trigonal CuAlTe<sub>2</sub> [P3m1, trigonal]
functional: PBEsol
remark: without LO-TO splitting
highest zone-center phonon: 347 cm⁻¹

MgZn2-type ScFe<sub>2</sub>, under biaxial strain of +1% in the (0001) plane
functional: PET-OMat-S (machine-learned potential)
volume: 14.3 Å³ per atom
lab value: unstrained ScFe2 (Fd-3m): volume = 14.53 Å³/atom (diffraction)

As [Im-3m]
functional: PBE+D3(BJ)
bulk modulus: 91 GPa
lab value: As (R-3m): bulk modulus = 41.2 GPa (single crystal, single-crystal X-ray diffraction in helium at room temperature)

TaNb2SbO10 [P4mm]
functional: PBEsol
formation energy: -2.28 eV per atom

tetragonal Fe<sub>6</sub>PtNi<sub>5</sub> [P4/mmm, tetragonal], uniaxial strain ∥ [110]: -1.6%
functional: PBE
magnetic moment: 1.64 μB per atom

monoclinic Au<sub>2</sub>Ni<sub>3</sub>Sb<sub>2</sub> [Cm, monoclinic]
functional: PBE
volume: 17.1 Å³ per atom

cubic FePtNi<sub>6</sub> [Fm-3m, cubic], (111) in-plane biaxial strain of +2%, no out-of-plane cell relaxation
functional: MACE-MPA-0 (machine-learned potential)
energy relative to the unstrained cell: 13.94 meV/atom
mean in-plane stress, positive in tension: 8.923 GPa

TaTiPd2Si4 [Pm]
functional: PBE
shortest distance from Pd to its first shell of neighbours: 2.466 Å
longest distance from Pd to its first shell of neighbours: 2.686 Å

hexagonal InBN<sub>2</sub> [P-6m2, hexagonal], at the lattice parameters of GaBN<sub>2</sub>
functional: WC
density of states within about 0.2 eV of the Fermi level: 0.317 states/eV per atom
mean Fermi velocity: 3.024 10⁵ m/s

hexagonal ordered Ge<sub>0.25</sub>Si<sub>0.75</sub> [P-6m2, hexagonal], under biaxial strain of +1.5% in the (11-20) plane
functional: Tersoff (force field)
remark: without LO-TO splitting
highest zone-center phonon: 512 cm⁻¹
lab value: Ge0.25Si0.75 (diamond-type random alloy, Fd-3m): highest zone-centre phonon = 502 cm⁻¹ (film, 300 K, Raman scattering)

monoclinic Y<sub>4</sub>AsO<sub>4</sub>Cl [C2/m, monoclinic]
functional: PBE
volume: 18.3 Å³ per atom

LiFeF3 [Cmc21], +1.2% biaxial strain in the (001) plane
functional: PBEsol
magnetic moment: 0.00 μB per atom

ordered Sn<sub>0.75</sub>Ge<sub>0.25</sub>S<sub>2</sub>, atomically thin sheet, uniaxial strain of +1% parallel to the shortest primitive vector
functional: PBEsol
ionization energy: 6.65 eV

tetragonal Ru<sub>2</sub>Ni [P4/nmm, tetragonal], under biaxial strain of -1% in the (100) plane
functional: PBEsol
volume: 12.3 Å³ per atom

trigonal PdTe<sub>2</sub> [P-3m1, trigonal]
functional: LDA
remark: doubtful: it includes the strain energy of another functional's geometry
energy relative to the pyrite structure: -44.80 meV/atom

Cd₃SSeTe [P3m1]
functional: PET-OMat-S (machine-learned potential)
volume: 30.7 Å³ per atom

rhombohedral C [R-3m, rhombohedral]
functional: LDA
lowest optical phonon at the zone centre (negative if imaginary): 16.51 cm⁻¹

orthorhombic Ca<sub>3</sub>La<sub>3</sub>Sn<sub>2</sub> [Pmmm, orthorhombic], under biaxial strain of -4.5% in the (001) plane
functional: optB88-vdW
volume: 31.0 Å³ per atom

monoclinic ordered Sn<sub>0.5</sub>Si<sub>0.5</sub>O<sub>2</sub> [P2, monoclinic], uniaxial strain ∥ [010]: -2%
functional: r²SCAN
remark: doubtful
hole mass (harmonic mean over directions): 6.013 m_e

hexagonal SnWS<sub>4</sub> [P-6m2, hexagonal]
functional: HSE06
remark: doubtful: the step to a band edge, which was taken from another method's bands, may not hold here
calculated band gap: 0.34 eV

trigonal ordered WS<sub>0.5</sub>Se<sub>1.5</sub> [P3m1, trigonal], -1.5% uniaxial deformation along [1-100], cell otherwise fixed
functional: PBE+D3(BJ)
static dielectric constant: 13.0

cubic TaWMoAl [F-43m, cubic]
functional: EAM (force field)
bulk modulus: 206 GPa

orthorhombic In<sub>2</sub>GaAs<sub>3</sub> [Imm2, orthorhombic], (001) in-plane biaxial strain of +2%, no out-of-plane cell relaxation
functional: SevenNet-l3i5 (machine-learned potential)
lowest optical phonon at the zone centre (negative if imaginary): 59.14 cm⁻¹

ZrS<sub>2</sub>, atomically thin sheet, under an in-plane biaxial strain of -1%
functional: HSE06@PBE
ionization energy: 6.93 eV

gamma′-TiCo<sub>3</sub>
functional: PBE
volume: 11.7 Å³ per atom
lab value: volume = 11.80 Å³/atom (diffraction)

orthorhombic InNbO<sub>4</sub> [Cmmm, orthorhombic], at p = 15 GPa
functional: PBEsol
volume: 11.4 Å³ per atom
lab value: InNbO4 (P2/c) at ambient pressure: volume = 11.96 Å³/atom (diffraction)

cubic Mg<sub>2</sub>Sn
functional: PBEsol
volume: 25.6 Å³ per atom
lab value: volume = 25.80 Å³/atom (diffraction)

trigonal Hg<sub>3</sub>Zn<sub>3</sub>OTe<sub>5</sub> [P3m1, trigonal]
functional: MACE-MPA-0+D3(BJ) (machine-learned potential)
volume: 29.3 Å³ per atom

BaPtCd [P-6m2]
functional: PBE
density of states within about 0.2 eV of the Fermi level: 0.364 states/eV per atom
mean Fermi velocity: 5.824 10⁵ m/s
shear modulus (Hill average): 9.83 GPa
Young's modulus (Hill average): 27.47 GPa
elastic constant C11: 74.08 GPa
elastic constant C12: 67.20 GPa

C15 ScAl<sub>2</sub>
functional: PBEsol
density: 3.078 g/cm³
mean distance to the nearest neighbour: 2.815 Å
lattice constant a: 7.530 Å
mean distance from the Sc site to its 16 nearest neighbours: 3.156 Å
lab value: density = 3.017 g/cm³ (X-ray density), a = 7.58 Å (Cu2Mg type)

Ni3O4 [Fd-3m], +3% biaxial strain in the (001) plane, other dimensions held
functional: PBEsol
mean distance to the nearest neighbour: 1.930 Å
shortest distance from O to its first shell of neighbours: 1.926 Å
longest distance from O to its first shell of neighbours: 1.965 Å

ordered MoS<sub>1.5</sub>Se<sub>0.5</sub>, atomically thin sheet, under an in-plane biaxial strain of +1%
functional: GFN1-xTB (tight binding)
electron effective mass: 0.54 electron masses